- Au2Al2S3Te in No. 5: GGA-PBEsol (remark: doubtful: two programs disagree under PBEsol) V/N 22 A^3/atom
- rock-salt CdTe in Fm-3m, +0.8% uniaxial strain along [001]: r²SCAN N(E) within ~0.2 eV of EF 0.413 states/eV per atom, mean Fermi velocity ⟨vF⟩ 5.046 10⁵ m/s, strain energy per atom 0.334 meV atom⁻¹, applied uniaxial stress (σ > 0 for tension) 0.591 GPa
- FeNi6Sb in No. 123: r²SCAN N(E) within ~0.2 eV of EF 0.671 states/eV per atom, electron spin polarization in an energy window around EF -54.26 %, largest single-site spin moment (m_max) 3.212 Bohr magnetons
- Hg3ZnSTe3 in No. 160: GGA-PBEsol VRH shear modulus G 15.12 GPa, Young's modulus (Voigt–Reuss–Hill average) 40.92 GPa, C11 70.02 GPa, C12 35.21 GPa, C13 31.82 GPa, C33 79.85 GPa
- BaSrNH in No. 186, at the lattice parameters of BaCaNH: DD-r²SCANH theoretical Eg 2.4 eV
- Zn3GeO in No. 221: DFT-LDA V/N 14 A^3/atom
- XeCl2 in I4/mmm: r²SCAN+D4 V/N 44 A^3/atom
- GdAgAl4Ge2 in No. 166: GGA-PBEsol net magnetic moment μ 0.9 μB/atom
- CuLuTe2 in No. 166: HSE electron effective mass 0.27 m_0
- Heusler TiCo2Al in No. 225: r²SCAN C12 126.9 GPa, C44 136.3 GPa, largest single-site spin moment (m_max) 0.817 Bohr magnetons, Voigt-Reuss-Hill Poisson ratio ν_VRH 0.244, speed of sound (longitudinal, polycrystalline) 7.207 km/s, polycrystalline shear wave velocity 4.194 km/s [lab value: ordered moment 0.35 μB (for Co)]
- VOF2 in No. 44, udud magnetic order: rev-vdW-DF2 theoretical Eg 0.6 eV
- Ta11W in No. 65, +4.5% (001) biaxial strain: DFT-LDA N(E) within ~0.4 eV of EF 1.258 states/eV per atom
- MgZn3TeSe3 in No. 8: PBE0 theoretical Eg (direct) 2.699 eV
- YVO3 in Pm-3m: PBEsol+U+SOC N(E) within ~0.2 eV of EF 0.523 states/eV per atom, magnitude of the largest atomic orbital magnetic moment 0.006 Bohr magnetons
- Ca2Ag2ZnNi7 in No. 6: MACE-MPA-0 (machine-learned potential) B0 97 GPa
- Ir7RhNi2 in P3m1, -3% uniaxial strain along [0001]: r²SCAN strain averaged over the two transverse directions 0.952 %